First-principles data

crystal & space group & case & functional & remark & result & expt. \\
\hline
Cd5SnS5Se & P3m1 & at 0.5 GPa & PBE & doubtful & hole mass (harmonic mean over directions) 0.414 m_e & - \\
CdHgSTe & P3m1 & - & PW91 & doubtful & elastic constant C44 9.66 GPa; Poisson's ratio (Hill average) 0.384; longitudinal speed of sound in a polycrystal 3.113 km/s; transverse speed of sound in a polycrystal 1.350 km/s; elastic Debye temperature 143.9 K & - \\
ordered ZnSe$_{0.5}$Te$_{0.5}$ & P3m1 & -1.5% biaxial strain parallel to (11$\bar{2}$0), zero out-of-plane strain & PET-MAD-S 1.6 (machine-learned potential) & - & lowest optical phonon at the zone centre (negative if imaginary) 48.20 cm⁻¹ & - \\
CsRbTiCl$_{6}$ & F$\bar{4}$3m & - & PBE & - & static permittivity 8 & - \\
rock-salt TiN & Fm$\bar{3}$m & biaxially strained by +1% in the (001) plane & GFN1-xTB (tight binding) & - & energy relative to the unstrained cell 2.547 meV/atom; mean in-plane stress, positive in tension 3.679 GPa & - \\
ordered Mg$_{0.5}$Zn$_{0.5}$O & Cmmm & - & GW (G0W0@PBEsol) & - & theoretical smallest direct gap 3.727 eV & Mg0.5Zn0.5O (alloy, P63mc): band gap = 4.5 eV (film) \\
ε1-Cu3Ge & Pmmn & - & PBEsol & - & volume 12 Å³/atom & - \\
MgCdZnO$_{3}$ & P3m1 & - & r2SCAN & - & mean electron mass 0.27 m_e & - \\
hcp Pd & - & - & RPBE & without LO-TO splitting & top optical phonon 193 cm-1 & - \\
19H-SiC & P3m1 & biaxially strained by +1.5% in the (11$\bar{2}$0) plane & r2SCAN & - & lattice constant a 3.109 Å; lattice constant c 48.55 Å; density 3.143 g/cm³; mean distance to the nearest neighbour 1.894 Å; shortest distance from C to its first shell of neighbours 1.893 Å; longest distance from C to its first shell of neighbours 1.919 Å & unstrained SiC (19H, P3m1): a = 3.08, c = 47.85 Å; unstrained SiC (6H, P63mc): density = 3.21 g/cm³ \\
clinopyroxene MgGeO3 & C2/c & - & PBE & - & mean electron mass 0.35 m_e & - \\
TaWMo2Si8 & I-4m2 & +3% biaxial strain in the (001) plane & PBE & - & lattice constant a 4.714 Å; lattice constant c 15.76 Å; density 7.412 g/cm³; mean distance to the nearest neighbour 2.613 Å; shortest distance from Mo to its first shell of neighbours 2.625 Å; longest distance from Mo to its first shell of neighbours 2.698 Å & - \\
GaBN2 & P-62m & - & LDA & - & theoretical smallest direct gap 2.223 eV & - \\
SrCo$_{2}$ZrO$_{6}$ & P4/mmm & under 12 GPa & PBEsol & doubtful & density of states within about 0.2 eV of the Fermi level 0.363 states/eV per atom & - \\
Y$_{3}$Al$_{2}$GaO$_{9}$ & P$\bar{3}$m1 & - & PBE & - & energy of formation -2.9 eV/atom & - \\
ordered InP$_{0.2}$Sb$_{0.8}$ & R3m & - & PBE & - & volume 34 Å³/atom & - \\